Computed values

## Ba2 O6 Sn1 Zr1 in P4/mmm, tetragonal
MACE-MPA-0 (machine-learned potential) results
remark: without LO-TO splitting
highest Γ-point phonon frequency: 662 cm-1

## GaAl3As4 in P-4m2
PET-OMAD-S (machine-learned potential) results
remark: without LO-TO splitting
highest Γ-point phonon frequency: 380 cm-1

## ordered GaAs0.875P0.125 in P3m1, trigonal
GGA-PBEsol results
remark: without LO-TO splitting
highest Γ-point phonon frequency: 359 cm-1

## rocksalt ScAs
GGA-PBEsol results
remark: without LO-TO splitting
highest Γ-point phonon frequency: 248 cm-1

## monoclinic InSe
optB88-vdW results
remark: without LO-TO splitting
highest Γ-point phonon frequency: 204 cm-1
lab value: InSe (γ (3R), R3m): highest zone-centre phonon 225 cm⁻¹ (single crystal, A1 nonpolar mode, Raman scattering)

## nantokite (CuCl), under uniaxial strain of +3% in the [110] direction
GGA-PBE results
remark: without LO-TO splitting
highest Γ-point phonon frequency: 137 cm-1
lab value: unstrained CuCl (F-43m): highest zone-centre phonon 166 cm⁻¹ (4.2 K, inelastic neutron scattering)

## C1 Cd1 S1 Si1 in P3m1, trigonal
GGA-PBE results
remark: without LO-TO splitting
highest Γ-point phonon frequency: 616 cm-1

## Ag2 Ge1 Li1 in Fm-3m, cubic, fixed LiAg2In cell
GGA-PBE results
remark: without LO-TO splitting
highest Γ-point phonon frequency: 256 cm-1

## K1 La1 O6 Zr2 in Amm2, orthorhombic
SevenNet-l3i5 (machine-learned potential) results
remark: without LO-TO splitting
highest Γ-point phonon frequency: 723 cm-1

## ordered TlBr0.5I0.5 in P4/mmm, tetragonal
PET-MAD-S 1.6 (machine-learned potential) results
remark: without LO-TO splitting
highest Γ-point phonon frequency: 90 cm-1

## Al4 As1 P1 Sb2 in Pmm2, orthorhombic, under 4 GPa pressure
GGA-PBEsol results
remark: without LO-TO splitting
highest Γ-point phonon frequency: 417 cm-1

## Ge1 Ti1 W1 in P-62m, hexagonal
PET-OMat-S (machine-learned potential) results
remark: without LO-TO splitting
highest Γ-point phonon frequency: 302 cm-1

## YAl4N5 in R-3m
PET-OMat-S (machine-learned potential) results
remark: without LO-TO splitting
highest Γ-point phonon frequency: 764 cm-1

## ordered In0.5Ga0.5Se in P6_3mc, hexagonal
PBE+D3(BJ) results
remark: without LO-TO splitting
highest Γ-point phonon frequency: 266 cm-1

## wurtzite InN in P63mc, -1.5% uniaxial strain along [0001]
GGA-PBE results
remark: without LO-TO splitting
highest Γ-point phonon frequency: 543 cm-1
lab value: InN (F-43m): highest zone-centre phonon 457 cm⁻¹ (film, Raman scattering)

## Ba1 S6 Sr1 V2 in P-6m2, hexagonal
SevenNet-l3i5 (machine-learned potential) results
remark: without LO-TO splitting
highest Γ-point phonon frequency: 345 cm-1

## ordered Cs0.5Na0.5F in R-3m, rhombohedral, (0001) plane strained biaxially by +1%
GGA-PBE results
remark: without LO-TO splitting
highest Γ-point phonon frequency: 250 cm-1

## SiGe7 in Pmm2
LDA results
remark: without LO-TO splitting
highest Γ-point phonon frequency: 397 cm-1

## ordered W0.5Mo0.5S2, 2D slab, in-plane uniaxial ε = +1%, ⊥ shortest lattice translation
Stillinger-Weber (force field) results
remark: without LO-TO splitting
highest Γ-point phonon frequency: 498 cm-1

## Ag2 Rh1 Ru1 in P4/mmm, tetragonal
PET-OMat-S (machine-learned potential) results
remark: without LO-TO splitting
highest Γ-point phonon frequency: 199 cm-1

## Zn4Bi3Sb in P-6m2
MACE-MPA-0 (machine-learned potential) results
remark: without LO-TO splitting
highest Γ-point phonon frequency: 167 cm-1

## B2 CoFe in Pm-3m
GGA-PBEsol results
remark: without LO-TO splitting
highest Γ-point phonon frequency: 248 cm-1

## MgGeN2 in P3m1
rev-vdW-DF2 results
remark: without LO-TO splitting
highest Γ-point phonon frequency: 798 cm-1

## alpha-Ta2C in P-3m1, -1% biaxial strain in the (0001) plane
GGA-PBEsol results
remark: without LO-TO splitting
highest Γ-point phonon frequency: 681 cm-1